First-principles data

In_Cd (next to 4 Te) in ordered Mg₀.₅Cd₀.₅Se₀.₂₅Te₀.₇₅ (R3m) (on 1 of 8 sublattice sites) was studied in PBEsol, where its calculated widest gap near the Fermi level equals 0.779 eV and its calculated gap between filled and empty levels equals 0.000 eV.

Within mBEEF, neutral V_O (site 2 of 4) in ZnTiNb₂O₈ (P2) (periodic cell with 24 atoms) is found to have a calculated widest gap near the Fermi level of 2.484 eV and a calculated gap between filled and empty levels of 0.215 eV.

Within HSE06+D3(BJ), neutral V_O (5-fold site) in C₂BiO₃ (C2/m) (periodic cell with 36 atoms) is found to have a calculated widest gap near the Fermi level of 2.159 eV and a calculated gap between filled and empty levels of 2.159 eV.

Within r2SCAN, HgTe (P3221) is found to have a calculated widest gap near the Fermi level of 0.944 eV and a calculated gap between filled and empty levels of 0.944 eV. Measurements on HgTe (F-43m) find a band gap of 0 eV (a semimetal, at an unstated temperature).

I_Se (5-fold site) in CaY₂Se₄ (P2/m) (on 1 of 16 sublattice sites) was studied in rMS-RPBEl, where its calculated widest gap near the Fermi level equals 1.547 eV and its calculated gap between filled and empty levels equals 0.000 eV.

ordered AlP₀.₂₅As₀.₃₇₅Sb₀.₃₇₅ (Cm) was studied in AM05, where its calculated widest gap near the Fermi level equals 0.811 eV and its calculated gap between filled and empty levels equals 0.811 eV.

Br_S (next to 3 Hg and 1 Mg) in MgHg₂S₃ (Cmc2₁) (on 1 of 18 sublattice sites) was studied in HSE06, where its calculated widest gap near the Fermi level equals 1.603 eV and its calculated gap between filled and empty levels equals 0.000 eV.

Within HSE06, Y_Hf in a sheet of Hf₃S₄Se₂ (on 1 of 12 sublattice sites) (remark: doubtful: the k-mesh, or the interpolation on it, may be too coarse) is found to have a calculated widest gap near the Fermi level of 1.763 eV.

In₃GaAl₂P₆ (Cm) was studied in r2SCAN, where its calculated widest gap near the Fermi level equals 1.735 eV and its calculated gap between filled and empty levels equals 1.735 eV.

A substitutional vanadium impurity at the Si site in La₂SiO₅ (P2₁/c) (on 1 of 4 sublattice sites) was studied in PBEsol (remark: doubtful), where its calculated widest gap near the Fermi level equals 2.872 eV. In experiments on La2SiO5 (P21/c), the optical gap is 4.94 eV (undoped, indirect-allowed Tauc plot, diffuse reflectance).

P substituting for Se (site 4 of 6) in ZrSn4S4Se6 (P3m1) (1 in 18) was studied in HSE06+D3(BJ) (remark: doubtful), where its calculated widest gap near the Fermi level equals 0.814 eV, its net spin moment of the cell equals 0.000 μB and its largest spin moment on one atom equals 0.000 μB.

KNbO₃ (Pm) was studied in HSE12, where its calculated widest gap near the Fermi level equals 3.362 eV and its calculated gap between filled and empty levels equals 3.362 eV.

Within AM05, SrPtH₄ (Immm) is found to have a calculated widest gap near the Fermi level of 1.506 eV and a calculated gap between filled and empty levels of 1.506 eV.

Within HSE06, ordered In₀.₈Al₀.₂P₀.₂Sb₀.₈ (Cm) is found to have a calculated widest gap near the Fermi level of 0.620 eV and a calculated gap between filled and empty levels of 0.620 eV.

Within HSE06, Mg_Al (site 4 of 6) in Al₃AsSb₂ (Pm) (on 1 of 12 sublattice sites) is found to have a calculated widest gap near the Fermi level of 1.211 eV and a calculated gap between filled and empty levels of 0.000 eV.

S_O (site 2 of 3) in Al₄CO₄ (Cmc2₁) (dopant: S, 6.25%) was studied in HSE06, where its calculated widest gap near the Fermi level equals 3.286 eV and its calculated gap between filled and empty levels equals 3.286 eV.